1. ordered Mg0.5Zn0.5Ga7 (Cmmm, no. 65): r²SCAN average volume per atom 17.6 A^3/atom
2. Nb12InSb3 (Pmmm, no. 47): r²SCAN average volume per atom 18.5 A^3/atom
3. La2Rh3PdSn2 (P3m1, no. 156): r²SCAN average volume per atom 21.4 A^3/atom
4. Ca3Zn11 (Immm, no. 71): r²SCAN average volume per atom 18.1 A^3/atom
5. SrRhPdGa2 (I-4m2, no. 119): r²SCAN average volume per atom 19.5 A^3/atom
6. La8Ag2In (C2/m, no. 12): r²SCAN average volume per atom 32.7 A^3/atom
7. CaCu2Al4 (Pnma, no. 62): r²SCAN average volume per atom 17.4 A^3/atom
8. C6H2K2N2O4 (Pnma, no. 62): r2SCAN+rVV10 average volume per atom 11.7 A^3/atom [experiment: volume 12.24 Å³/atom (293 K, diffraction)]
9. Mn2HfSe6 (C2/m, no. 12): r2SCAN+rVV10 average volume per atom 22.6 A^3/atom
10. Sc2ZrIr3 (P4/mmm, no. 123): r²SCAN average volume per atom 17.0 A^3/atom
11. Rh2AuIn4 (R-3m, no. 166): r²SCAN average volume per atom 21.0 A^3/atom
12. Pd5Au4Al4 (I4/m, no. 87): r²SCAN average volume per atom 15.3 A^3/atom
13. RbAu3Ga2 (Pnma, no. 62): r²SCAN average volume per atom 22.2 A^3/atom [experiment: volume 21.82 Å³/atom (293 K, diffraction)]
14. RuPt3 (P4/nmm, no. 129): r²SCAN average volume per atom 14.8 A^3/atom
15. TlCu(SeO4)(OH) (P21/m): r2SCAN+U average volume per atom 13.7 A^3/atom [experiment: volume 13.69 Å³/atom (diffraction)]
16. Ta4AuZnC2 (P-6m2, no. 187): r²SCAN average volume per atom 14.5 A^3/atom
17. KTl2YCl6 (P2_1/c, no. 14): r2SCAN+rVV10 average volume per atom 30.3 A^3/atom
18. C8H12CdN8O4 (P2_1/c, no. 14): r2SCAN+rVV10 average volume per atom 9.5 A^3/atom
19. Ca2NiSi2 (C2/m): r²SCAN average volume per atom 20.8 A^3/atom
20. ordered Ba0.75Ca0.25Zn (P4/mmm, no. 123): r²SCAN average volume per atom 31.3 A^3/atom
21. Hf3GeP2 (Immm): r²SCAN average volume per atom 18.5 A^3/atom
22. SrIrIn5 (P4/mmm): r²SCAN average volume per atom 24.4 A^3/atom
23. FrPaS3 (Pm-3m, no. 221): r2SCAN+rVV10 average volume per atom 29.5 A^3/atom
24. LuSi (lutetium monosilicide) (Cmcm, no. 63): r²SCAN average volume per atom 19.8 A^3/atom
25. Ca2CoSbO6 (P2_1/c, no. 14): r2SCAN+U average volume per atom 11.6 A^3/atom
26. Mn2CoPtN (P4/mmm, no. 123): r²SCAN average volume per atom 12.0 A^3/atom
27. C12H16Cu3N16O2 (C2/m, no. 12): r2SCAN+rVV10 average volume per atom 9.4 A^3/atom
28. Ba3Pd3In8 (Immm, no. 71): r²SCAN average volume per atom 27.0 A^3/atom
29. HfFe4Ir (F-43m): r²SCAN average volume per atom 13.5 A^3/atom
30. ordered TlI0.8Br0.2 (Immm, no. 71): r2SCAN+rVV10 average volume per atom 40.7 A^3/atom
31. CsAg5Cl8 (P-1, no. 2): r2SCAN+rVV10 average volume per atom 24.3 A^3/atom
32. Rb2CeThS4 (P2/m, no. 10): r2SCAN+rVV10 average volume per atom 28.9 A^3/atom